* SrPbSnTiO6 [I-4], -0.75% equibiaxial strain in (100): DFT (PBE) (remark: doubtful) CBM effective mass 0.65 m0
* nickel monogermanide [F-43m]: PET-OMat-S (machine-learned potential) average volume per atom 18.8 Å^3/atom; vs experiment: NiGe (Pnma): volume 13.40 Å³/atom (diffraction)
* MgCu4Sn [F-43m], -0.75% uniaxial strain along [110]: DFT (PBE) density 7.435 g/cm3, mean nearest-neighbour (NN) spacing 2.631 Å, minimum distance from Cu to its nearest neighbors 2.477 Å, maximum distance from Cu to its first-shell neighbors 2.520 Å, avg. transverse strain εT 0.211 %
* Li4TaBiNb2O12 [R3], -3% [0001] uniaxial strain: PBE0@PBE computed Eg^dir 4.551 eV
* Mn2ReCSn [P4/mmm], -0.5% equibiaxial strain in (001): DFT (PBE) density of states within about 0.2 eV of the Fermi energy 0.551 states/eV per atom, spin polarization near the Fermi level -25.46 %, highest spin moment of any atom 1.366 μB
* Fe3Ni3C2 [C2], under uniaxial strain of -4.5% in the [001] direction, other dimensions fixed: DFT (PBEsol) mean nearest-neighbour (NN) spacing 1.856 Å, minimum distance from Fe to its nearest neighbors 1.854 Å, maximum distance from Fe to its first-shell neighbors 1.863 Å
* lead zirconate titanate 50/50 [Amm2]: SevenNet-l3i5 (machine-learned potential) average volume per atom 14.5 Å^3/atom
* CoPd [P63/mmc]: PET-OMat-S (machine-learned potential) average volume per atom 13.4 Å^3/atom
* trigermanium tetranitride [I-43d], -0.75% equibiaxial strain in (110): DFT (PBE) density 5.663 g/cm3, mean nearest-neighbour (NN) spacing 1.856 Å, minimum distance from Ge to its nearest neighbors 1.855 Å, maximum distance from Ge to its first-shell neighbors 1.863 Å, out-of-plane strain ε⊥ for the (110) orientation 0.422 %; vs experiment: unstrained Ge3N4 (hexagonal): density 5.25 g/cm³ (powder, 298 K)
* CdZnO2 [R-3m], on the lattice of MgZnO2: DFT (LDA) harmonic mean of the directional hole effective masses 0.640 m0
* Zn10SSe8Te [Cm], -1% equibiaxial strain in (001): PBE0@PBE computed Eg^dir 2.664 eV
* Hf2ZrTiO8 [R3m], pressure: 4 GPa: DFT (r2SCAN) CBM effective mass 2.68 m0
* AlCoPtNi [Pmmm], +2% uniaxial strain along [001]: DFT (PBEsol) density of states within about 0.2 eV of the Fermi energy 1.020 states/eV per atom, mean magnitude of the group velocity on the Fermi surface 2.270 10⁵ m/s, spin polarization near the Fermi level -66.16 %, highest spin moment of any atom 1.298 μB, E(ε) − E(0) 1.952 meV per atom, uniaxial normal stress (compression negative) 2.624 GPa
* Ga2S2Se [P-3m1], pressure: 2 GPa: RPBE density of states within about 0.2 eV of the Fermi energy 0.396 states/eV per atom
* yttrium sesquioxide [R-3c]: HSE06@PBE computed Eg^dir 6.202 eV; vs experiment: Y2O3 (Ia-3): band gap 5.6 eV (approximate)
* TaNbO5 [P21/m]: r2SCAN+rVV10 (remark: doubtful: it includes the strain energy of another functional's geometry) ΔHf -3.04 eV/atom